DFT results

demicheleite-(Cl) (BiClS) was studied in HSE06+D3, where its volume per atom equals 24 Å³/atom. Measurements on BiClS (Pnma) find a volume of 25.33 Å³/atom (diffraction).
Within r²SCAN with independent particles and HSE06's gap, I₃NbO [C2] is found to have a difference in optical absorption threshold between polarizations of 0.12 eV.
Within r²SCAN+rVV10, intermetallic ScTi₂Nb₃In₂ [P4/mmm] is found to have a ΔEf of -0.2 eV atom⁻¹.
Within r²SCAN+rVV10, MoSSe [P3m1] is found to have a volume per atom of 19 Å³/atom.
Within r2SCAN meta-GGA, intermetallic Au₃HgBi₂ [R3̄m] is found to have a D_calc of 14.99 g/cc, a cohesion energy of 2.47 eV atom⁻¹ and a density of states at the Fermi level of 0.338 per eV per atom.
Within r²SCAN+U+rVV10, ilmenite-type Cl₃MnNa is found to have an effective mass of electrons of 7.86 m_e.
Within r²SCAN+rVV10, palladium thallium iodide (PdTl₄I₂) [I4/mmm] is found to have a volume per atom of 36 Å³/atom.
Within DFT (PBEsol), intermetallic Nb₂MoAu₂ [I4/mmm] is found to have a resistivity ρ at 300 K of 31 μΩ-cm.
Within r²SCAN+rVV10, Sr4As2O [I4/mmm] is found to have a minimum optical phonon frequency at q = 0 of 61 cm^-1, a highest phonon frequency at Γ with the non-analytical term correction of 404 cm^-1 and a mean infrared-active phonon frequency of 72 cm^-1.
iron aluminum oxide (FeAlO₃) [R3c] was studied in r²SCAN+U, where its theoretical energy gap equals 2.8 eV.
Within r²SCAN with independent particles and HSE06's gap, where absorption reaches 1 per μm, lithium sulfide (Li₃S₂) [P3̄m1] (gap: HSE06, wavelength: 350, thickness: 500) (remark: 1.33 eV above the gap) is found to have an absorption onset (α = 1 μm⁻¹) of 4.15 eV.
Al2Te5 [C2/m] was studied in r²SCAN+rVV10 (remark: without LO-TO splitting), where its highest-frequency Γ mode without LO–TO splitting equals 380 cm^-1.
C₂GaLiN₄ [C2/m] was studied in r2SCAN meta-GGA, where its high-frequency dielectric constant equals 3.86.
Within linear response in PBEsol, BaPtAg3 [I4mm] is found to have an electron-phonon interaction constant λ of 0.22.
Cs2PtSe2 [Immm] was studied in r²SCAN+rVV10, where its theoretical energy gap equals 1.2 eV.
intermetallic Ir₂PtBe [P4mm] was studied in r2SCAN meta-GGA, where its ΔEf equals -0.3 eV atom⁻¹.
radium strontium arsenide (RaSrAs₂) [P6₃/mmc] was studied in r²SCAN+rVV10, where its ΔEf equals -1.2 eV atom⁻¹.
titanium aluminum carbide (Ti₂Al₇C) [R3̄m] (wavelength: 633, thickness: 10) was studied in DFT (PBEsol), where its lowest plasma energy ħω_p over all polarisations equals 3.55 eV, its optical reflectivity at a wavelength of 633 nm equals 84 %, its localized surface plasmon resonance quality factor −ε1/ε2 at 633 nm equals 1.23, its CIELAB lightness equals 94, its a* (CIE 1976 L*a*b*) equals -2 and its CIE 1976 colour parameter b* equals 3.
Within r2SCAN meta-GGA, CdGe₂O₅ [P1̄] is found to have a largest principal effective mass of holes of 9.87 m_e, a VB1–VB2 splitting at the VBM of 0.38 eV, a minimum energy separation to the next conduction band for states near the CBM of 3.36 eV and a closest approach in energy of the top valence band to the next lower band around the VBM of 0.08 eV.
lithium beryllium phosphide (LiBeP) [P4/nmm] was studied in r²SCAN+rVV10, where its static dielectric constant ε0 equals 14.
Within r²SCAN+rVV10, 12R-I₂Pb is found to have an EB of the lowest-lying exciton with ionic screening included of 0.0586 eV, a phonon-screened radius of the lowest exciton of 12.1 angstrom, a ħω_ph at 90% of cumulative ionic screening of 15 meV, a relative reduction in the lowest exciton's binding energy due to phonon screening of 49 % and a ratio Eb/ħω_ph for the direct exciton and the highest-frequency polar phonons of 3.85.
Cl₂NbSe₂ [C2/m] was studied in HSE06 hybrid DFT, where its theoretical energy gap equals 1.6 eV.
ruthenium copper aluminum silicide (RuCu₂AlSi) [P4/nmm] (element: Al) was studied in r²SCAN, with a core hole, where its mean Al 2p3/2 core-level binding energy from core-hole calculations equals 72.76 eV and its largest Al 2p3/2 core-level shift between any two sites equals 0.00 eV.
Within isotropic Eliashberg theory in PBEsol, LaPtSi [P-6m2] is found to have a superconducting Tc within the isotropic approximation to Eliashberg theory of 9.3 K. When LaPtSi (tI12, I41md) is measured, the superconducting temperature is 3.48 K.
Within r²SCAN+rVV10, yttrium magnesium sulfide (YMgS₂) [R3̄m] is found to have a volume per atom of 19 Å³/atom.
shcherbinaite (O₅V₂) was studied in r2SCAN meta-GGA, where its mean refractive index change per unit pressure equals 47.97 10⁻³ per GPa, its max. stress optical coefficient (SOC) equals 23.13 per TPa, its maximum acousto-optic figure of merit M2 for longitudinal waves equals 139.34 10⁻¹⁵ s³/kg and its max. Brillouin FOM (n⁷p²/ρv) equals 1619.2 10⁻⁹ m² s/kg.
Within Boltzmann equation in PET-MAD, on a structure that the potential relaxed and DFT didn't, YPO4 [Cmcm] (temperature: 300) is found to have an off-diagonal share of the lattice thermal conductivity at 300 K in an MLIP-based BTE calculation of 2 %, a proportion of heat-carrying phonon scattering due to 4-phonon interactions at 300 K (Peierls-Boltzmann equation, machine-learning force field) of 8 % and a phonon MFP at 50% of cumulative κL at 300 K from the Boltzmann transport equation with an MLIP of 20.4 nm.
Within Boltzmann equation in PET-MAD, on a structure that the potential relaxed and DFT didn't, KBa4BiP2 [I4/mcm] (temperature: 300) is found to have an off-diagonal share of the lattice thermal conductivity at 300 K in an MLIP-based BTE calculation of 8 %, a proportion of heat-carrying phonon scattering due to 4-phonon interactions at 300 K (Peierls-Boltzmann equation, machine-learning force field) of 11 % and a phonon MFP at 50% of cumulative κL at 300 K from the Boltzmann transport equation with an MLIP of 21.6 nm.
AsCs₂GeSb [Ima2] was studied in r²SCAN+rVV10, where its volume per atom equals 40 Å³/atom.
Bi₃Pa₂SiTh₃ [P6₃/mcm] was studied in r²SCAN+rVV10, where its maximum local moment m_max equals 0.83 μ_B, its magnetization equals 0.10 T, its magnitude of the spin polarization at the Fermi level equals 6 % and its FM stabilisation energy against the most favourable competing order equals 4.9 meV per magnetic atom.
Within DD-r²SCANH with spin-orbit coupling, BO₃Rh [P6₃22] is found to have a theoretical energy gap of 2.7 eV.
Within r2SCAN meta-GGA, AgO₃P [P2₁/c] is found to have a high-frequency dielectric constant of 3.17.